Simulation summary

| formula | symmetry | system | experiment | method | remark | result |
|---|---|---|---|---|---|---|
| Ti2NbN3 | P-3m1 | -1% biaxial strain in the (0001) plane | - | revTPSS | - | average DOS within approximately ±0.2 eV of the Fermi level 0.446 states/eV per atom |
| rock-salt hafnium monocarbide | #225 | +2% biaxial strain parallel to (001) | - | PBE+SOC | - | average DOS within approximately ±0.2 eV of the Fermi level 0.136 states/eV per atom |
| CuIn | P-6m2 | - | - | LAK | - | average DOS within approximately ±0.2 eV of the Fermi level 0.288 states/eV per atom |
| Pb₂CGe | #156 | - | - | PBE+D3(BJ) | - | average DOS within approximately ±0.2 eV of the Fermi level 0.411 states/eV per atom; Fermi velocity averaged over the Fermi surface 3.967 10⁵ m/s |
| AlB2-type chromium diboride | - | pressure: 4 GPa | CrB2 (hexagonal C32 (AlB2-type), P6/mmm) at ambient pressure: ordered moment 0.5 μB (single crystal, for Cr, neutron scattering) | RPBE | - | average DOS within approximately ±0.2 eV of the Fermi level 0.650 states/eV per atom; Fermi velocity averaged over the Fermi surface 3.128 10⁵ m/s; spin polarization near EF 50.12 %; largest atomic spin magnetic moment 1.626 μ_B |
| platinum silicide | #198 | - | - | PBE | - | average DOS within approximately ±0.2 eV of the Fermi level 0.240 states/eV per atom |
| CsCl-type nickel monoaluminide | - | - | shear modulus 76 GPa, Young's modulus 188 GPa (B2, polycrystal, 298 K, stoichiometric), C11 199 GPa, C12 137 GPa | r2SCAN | - | average DOS within approximately ±0.2 eV of the Fermi level 0.401 states/eV per atom; Fermi velocity averaged over the Fermi surface 7.551 10⁵ m/s; G_VRH 83.95 GPa; E_VRH 217.3 GPa; C11 230.6 GPa; C12 148.4 GPa |
| YTiFe₄ | #216 | keeping the YHfFe₄ lattice | - | r2SCAN | doubtful | average DOS within approximately ±0.2 eV of the Fermi level 0.367 states/eV per atom; spin polarization near EF -28.71 %; largest atomic spin magnetic moment 2.467 μ_B |
| Rh | Fm-3m | - | - | r2SCAN | - | average DOS within approximately ±0.2 eV of the Fermi level 1.251 states/eV per atom; Fermi velocity averaged over the Fermi surface 6.349 10⁵ m/s |
| WC-type molybdenum phosphide | - | - | - | PBE | - | average DOS within approximately ±0.2 eV of the Fermi level 0.404 states/eV per atom; Fermi velocity averaged over the Fermi surface 6.044 10⁵ m/s |
| Co₂Au₂In₃Al₃ | #6 | -2.4% biaxial strain parallel to (001) | - | r2SCAN | doubtful | average DOS within approximately ±0.2 eV of the Fermi level 0.326 states/eV per atom |
| TaNbTe₂Se₂ | - | atomically thin sheet | - | PBE | - | average DOS within approximately ±0.2 eV of the Fermi level 0.777 states/eV per atom |
| Cd2LiGe | F-43m | at 1.5 GPa | - | PBE | - | average DOS within approximately ±0.2 eV of the Fermi level 0.423 states/eV per atom; Fermi velocity averaged over the Fermi surface 8.997 10⁵ m/s |
| HfW₂MoN₄ | #187 | uniaxial strain ε = +1% along [0001] | - | PBEsol | - | average DOS within approximately ±0.2 eV of the Fermi level 0.378 states/eV per atom; elastic strain energy 1.757 meV per atom; σ_uniaxial (tensile > 0) 5.917 GPa |
| Ni3Al5 | P4/mmm | - | - | PBEsol | doubtful: the k-mesh, or the interpolation on it, may be too coarse | average DOS within approximately ±0.2 eV of the Fermi level 0.277 states/eV per atom |
| rock-salt ferrous oxide | - | initial symmetry I4/mmm | ordered moment 4.03 μB (for Fe, for the composition Fe₀.₉₉O, at 8 K, by neutron diffraction, on a powder) | PBEsol | - | average DOS within approximately ±0.2 eV of the Fermi level 0.643 states/eV per atom; Fermi velocity averaged over the Fermi surface 3.087 10⁵ m/s; spin polarization near EF -92.91 %; largest atomic spin magnetic moment 3.604 μ_B; energy difference ΔE vs. the rock salt (B1) structure -0.59 meV per atom |